First-principles data

DFT (PBE) run on rock-salt ZrN (Fm-3m), +3% biaxial strain in the (001) plane, other dimensions held (remark: without LO-TO splitting) finished: highest-frequency Γ mode without LO–TO splitting = 464 cm-1
DFT (PBEsol) run on pyrochlore indium germanate, at 2 GPa (remark: without LO-TO splitting) finished: highest-frequency Γ mode without LO–TO splitting = 792 cm-1
GFN1-xTB (tight binding) run on SnSi2Ge3 (Imm2), -3% uniaxial strain along [010], other dimensions held (remark: without LO-TO splitting) finished: highest-frequency Γ mode without LO–TO splitting = 377 cm-1
Tersoff (force field) run on zinc oxide, +2.4% uniaxial strain along [0001], other dimensions held (remark: without LO-TO splitting) finished: highest-frequency Γ mode without LO–TO splitting = 642 cm-1; vs measured: ZnO (P63mc): highest zone-centre phonon = 552 cm⁻¹ (the silent B1 mode, at 10 K, by inelastic neutron scattering, on a single crystal)
PET-OMat-S+D3(BJ) (machine-learned potential) run on Na2O6SnTe (#148) (remark: without LO-TO splitting) finished: highest-frequency Γ mode without LO–TO splitting = 773 cm-1
PET-OMAD-S (machine-learned potential) run on Sn3Si5 (Pm) (remark: without LO-TO splitting) finished: highest-frequency Γ mode without LO–TO splitting = 462 cm-1
rigid-ion Morse (force field) run on ordered Ba0.5Sr0.5ZrO3 (#123) (remark: without LO-TO splitting) finished: highest-frequency Γ mode without LO–TO splitting = 871 cm-1
MACE-MPA-0 (machine-learned potential) run on Co4Fe2InSi (#166) (remark: without LO-TO splitting) finished: highest-frequency Γ mode without LO–TO splitting = 364 cm-1
DFT (PBEsol) run on hexagonal titanium diboride, +1.12% shear strain between [0001] and [1-100] (remark: without LO-TO splitting) finished: highest-frequency Γ mode without LO–TO splitting = 899 cm-1
GFN1-xTB (tight binding) run on titanium nitride, +1.5% biaxial strain in the (001) plane (remark: without LO-TO splitting) finished: highest-frequency Γ mode without LO–TO splitting = 314 cm-1
GFN1-xTB (tight binding) run on wurtzite silicon carbide, +2.4% biaxial strain in the (10-10) plane, other dimensions held (remark: without LO-TO splitting) finished: highest-frequency Γ mode without LO–TO splitting = 655 cm-1; vs measured: unstrained SiC (3-layer polytype, F-43m): highest zone-centre phonon = 795 cm⁻¹ (Raman)
DFT (PBEsol) run on CdLi2Sb2Sr (#26) (remark: without LO-TO splitting) finished: highest-frequency Γ mode without LO–TO splitting = 340 cm-1